{"formula": "LiBC (lithium borocarbide)", "sg": "P-6m2", "xc": "DFT-PBE", "ΔE_f [eV/atom]": -0.37}
{"formula": "NaTlSe3", "sg": "Cmc21", "xc": "r²SCAN+rVV10", "ΔE_f [eV/atom]": -0.53}
{"formula": "Ba2HgO", "sg": "Cmme", "xc": "DFT-PBE", "ΔE_f [eV/atom]": -1.48}
{"formula": "Ca2CdSb2", "sg": "Pnma", "xc": "r²SCAN+rVV10", "ΔE_f [eV/atom]": -0.96}
{"formula": "KFeGeO4", "sg": "P6_3", "xc": "DFT-r2SCAN", "ΔE_f [eV/atom]": -1.83}
{"formula": "alpha-tellurium dioxide", "sg": "P4_12_12", "xc": "r²SCAN+U+rVV10", "ΔE_f [eV/atom]": -1.16, "measured": "formation enthalpy -77.69 kcal/mol (298 K)"}
{"formula": "MoSi2-type Zr2Pd", "sg": "I4/mmm", "xc": "DFT-r2SCAN", "ΔE_f [eV/atom]": -0.49}
{"formula": "Mn2Fe5As4", "sg": "P4mm", "xc": "DFT-r2SCAN", "ΔE_f [eV/atom]": -0.18}
{"formula": "KFe(CO3)2", "sg": "Pa-3", "xc": "DFT-r2SCAN", "ΔE_f [eV/atom]": -1.60}
{"formula": "Ta2Nb3C3Te4", "sg": "P3m1", "xc": "DFT-PBE", "ΔE_f [eV/atom]": -0.49}
{"formula": "Na5Ni6As6", "sg": "Cmm2", "xc": "DFT-r2SCAN", "ΔE_f [eV/atom]": -0.39}
{"formula": "Li2ReO4", "sg": "Cmce", "xc": "DFT-r2SCAN", "ΔE_f [eV/atom]": -1.98}
{"formula": "Ca(BH4)2 (calcium borohydride)", "sg": "P4_2/m", "xc": "DFT-HSE06", "ΔE_f [eV/atom]": -0.37}
{"formula": "brownmillerite Ca2MnFeO5", "xc": "r²SCAN+U+rVV10", "ΔE_f [eV/atom]": -2.55}
{"formula": "CuCr2O4 (copper chromite)", "sg": "I4_1/amd", "xc": "r²SCAN+U", "ΔE_f [eV/atom]": -1.92, "measured": "formation enthalpy -1293 kJ/mol, or -1.9151 eV/atom (298 K)"}
{"formula": "CsMnF2", "sg": "Cmcm", "xc": "r²SCAN+U", "ΔE_f [eV/atom]": -2.19}
{"formula": "ScCoAl4Si", "sg": "P4/mmm", "xc": "DFT-r2SCAN", "ΔE_f [eV/atom]": -0.43}
{"formula": "Li2MgPd3In2", "sg": "Immm", "case": "without spin polarization", "xc": "r²SCAN+rVV10", "ΔE_f [eV/atom]": -0.57}
{"formula": "Mn2Al2O5(OH)3", "sg": "Pm", "xc": "r²SCAN+rVV10", "ΔE_f [eV/atom]": -2.21}
{"formula": "Ca3Bi", "sg": "P6_3/mmc", "xc": "DFT-PBE", "ΔE_f [eV/atom]": -0.45}
{"formula": "La2Pt2GeSi5", "sg": "P4mm", "xc": "DFT-r2SCAN", "ΔE_f [eV/atom]": -0.86}
{"formula": "Na2OsSbO6", "sg": "R32", "xc": "r²SCAN+rVV10", "ΔE_f [eV/atom]": -1.61}
{"formula": "Ca3VN3", "sg": "Cmcm", "xc": "DFT-r2SCAN", "ΔE_f [eV/atom]": -1.26}
{"formula": "Sr2MgIrO6", "sg": "I4/m", "xc": "DFT-r2SCAN", "ΔE_f [eV/atom]": -2.32}
{"formula": "NiTi4N3", "sg": "P63/mmc", "xc": "DFT-PBE", "ΔE_f [eV/atom]": -1.35}
{"formula": "S4N2 (tetrasulfur dinitride)", "sg": "P4_2nm", "xc": "r²SCAN+D4", "ΔE_f [eV/atom]": 0.43}
{"formula": "δ-uranium(VI) oxide", "xc": "DFT-r2SCAN", "ΔE_f [eV/atom]": -3.22, "measured": "formation enthalpy -1209 kJ/mol (298.15 K, evaluated calorimetric data)"}
{"formula": "NaUO2(BO3)", "sg": "P6_3/mmc", "xc": "DFT-r2SCAN", "ΔE_f [eV/atom]": -2.84}
{"formula": "LiTaNi2Sb2", "sg": "I-42d", "xc": "DFT-r2SCAN", "ΔE_f [eV/atom]": -0.49}
{"formula": "CsLiS", "sg": "P6_3/mmc", "xc": "r²SCANh", "ΔE_f [eV/atom]": -1.34}
{"formula": "Pb2(BO3)I", "sg": "P321", "xc": "DFT-r2SCAN", "ΔE_f [eV/atom]": -1.72}
{"formula": "Mn2Rh4AlSn", "sg": "P4/mmm", "xc": "DFT-r2SCAN", "ΔE_f [eV/atom]": -0.73}